HISS gives Sc on the Y site (Sc_Y) in Mg3Y2Cu in R-3m (1 in 8) an electronic DOS in a window of about ±0.4 eV centered on the Fermi energy of 0.634 states/eV per atom.
DFT-r2SCAN gives a neutral Ni monovacancy (V_Ni) (site 1 of 4) in Ni9Al2Ge in P4/mmm (48-atom cell) an electronic DOS in a window of about ±0.4 eV centered on the Fermi energy of 0.621 states/eV per atom, a spin polarisation of the electronic states near the Fermi level of -42.22 %, a total magnetization of the cell of 8.252 Bohr magnetons and a highest spin magnetic moment among all atomic sites of 0.371 Bohr magnetons.
mBEEF gives a neutral Co monovacancy (V_Co) (next to 6 Co, 1 Cu and 7 Ti) in Ti3Co4Cu in R-3m (32-atom cell) an electronic DOS in a window of about ±0.4 eV centered on the Fermi energy of 0.620 states/eV per atom.
OFR2 gives MoAg3S4 in Fmm2 an electronic DOS in a window of about ±0.4 eV centered on the Fermi energy of 0.420 states/eV per atom.
DFT (LDA) gives a neutral S monovacancy (V_S) (site 3 of 3) in Pt2S3 (platinum sesquisulfide) in R-3m (40-atom cell) (remark: doubtful: the average over energy may be far from the value at the Fermi level itself, and can even change the other way) an electronic DOS in a window of about ±0.4 eV centered on the Fermi energy of 0.229 states/eV per atom.
DFT-PBEsol predicts that MgIrCuAl in F-43m (remark: doubtful: the k-mesh, or the interpolation on it, may be too coarse) has an electronic DOS in a window of about ±0.4 eV centered on the Fermi energy of 0.372 states/eV per atom.
DFT-PBEsol predicts that Ni2AgIn in P-3m1 has an electronic DOS in a window of about ±0.4 eV centered on the Fermi energy of 0.870 states/eV per atom, a G_VRH of 46.17 GPa, a Hill Young's modulus EH of 123.2 GPa, an elastic constant C11 of 199.6 GPa, an elastic constant C12 of 106.0 GPa and an elastic constant C13 of 74.41 GPa.
DFT-HSE06 predicts that Nb on the Zr site (Nb_Zr) in C15 ZrMo2 in Fd-3m (1 in 8) has an electronic DOS in a window of about ±0.4 eV centered on the Fermi energy of 0.379 states/eV per atom.
DFT-HSE06 gives TiPd7 in I4/mmm (remark: doubtful) an electronic DOS in a window of about ±0.4 eV centered on the Fermi energy of 0.471 states/eV per atom.
WC gives HfAuIn in P-6m2 (remark: doubtful) an electronic DOS in a window of about ±0.4 eV centered on the Fermi energy of 0.488 states/eV per atom.
TM predicts that a neutral B vacancy (site 1 of 2) in Ba2YbB2O6Cl in P21/m (48-atom cell) has an electronic DOS in a window of about ±0.4 eV centered on the Fermi energy of 0.265 states/eV per atom.
Experimentally, MnCoGe (P63/mmc) has an ordered moment of 2.4 μB (hexagonal Ni2In-type, for Mn, NMR). DFT-HSE06 gives MnCoGe in P63/mmc an electronic DOS in a window of about ±0.4 eV centered on the Fermi energy of 0.239 states/eV per atom, a spin polarisation of the electronic states near the Fermi level of -2.92 % and a highest spin magnetic moment among all atomic sites of 3.768 Bohr magnetons.
DFT-r2SCAN predicts that Pt3NiAl4 in P4/mmm has an electronic DOS in a window of about ±0.4 eV centered on the Fermi energy of 0.367 states/eV per atom.
DFT-HSE06 gives a neutral Se-on-Cu antisite in a sheet of Cu2Sb2Se5 (36-atom cell) an electronic DOS in a window of about ±0.4 eV centered on the Fermi energy of 0.385 states/eV per atom.
TASK predicts that a neutral Cu antisite on the Ti site (Cu_Ti) in TiRhCu in I4mm (27-atom cell) has an electronic DOS in a window of about ±0.4 eV centered on the Fermi energy of 0.484 states/eV per atom.
SG4 predicts that Al on the Zn site (Al_Zn) (next to 8 Ca) in Ca6AuZn5 in C2/m (1 in 15) has an electronic DOS in a window of about ±0.4 eV centered on the Fermi energy of 0.629 states/eV per atom.
WC gives Hf2ZrIn4 in P4/mbm an electronic DOS in a window of about ±0.4 eV centered on the Fermi energy of 0.697 states/eV per atom.
DFT-PBEsol gives Ta on the Nb site (Ta_Nb) in MgNb2Ir2 in P4/mbm (1 in 12) an electronic DOS in a window of about ±0.4 eV centered on the Fermi energy of 0.631 states/eV per atom.
BEEF-vdW gives ScZr3Sb2P2 in Cm an electronic DOS in a window of about ±0.4 eV centered on the Fermi energy of 0.492 states/eV per atom.
optB88-vdW predicts that Al on the Ga site (Al_Ga) in Mg14InGa in P4/mmm (1 in 4) (remark: doubtful) has an electronic DOS in a window of about ±0.4 eV centered on the Fermi energy of 0.362 states/eV per atom.
DFT-r2SCAN predicts that Bi2Te3-type indium(III) telluride has an electronic DOS in a window of about ±0.4 eV centered on the Fermi energy of 0.290 states/eV per atom.
DFT-PBEsol predicts that Co5Ag3 in P3m1 has an electronic DOS in a window of about ±0.4 eV centered on the Fermi energy of 0.921 states/eV per atom, a spin polarisation of the electronic states near the Fermi level of -63.54 %, a G_VRH of 54.94 GPa, a Hill Young's modulus EH of 148.8 GPa, an elastic constant C11 of 273.6 GPa and an elastic constant C12 of 161.1 GPa.
DFT (LDA) predicts that neutral interstitial H (H_i) in CaRh3Ga2 in P6/mmm (36-atom cell) has an electronic DOS in a window of about ±0.4 eV centered on the Fermi energy of 0.567 states/eV per atom.
DFT-PBEsol gives neutral interstitial Mg (Mg_i) in Mg7TiH16 in Fm-3m (24-atom cell) an electronic DOS in a window of about ±0.4 eV centered on the Fermi energy of 0.099 states/eV per atom, a total magnetization of the cell of 0.000 Bohr magnetons and a highest spin magnetic moment among all atomic sites of 0.000 Bohr magnetons.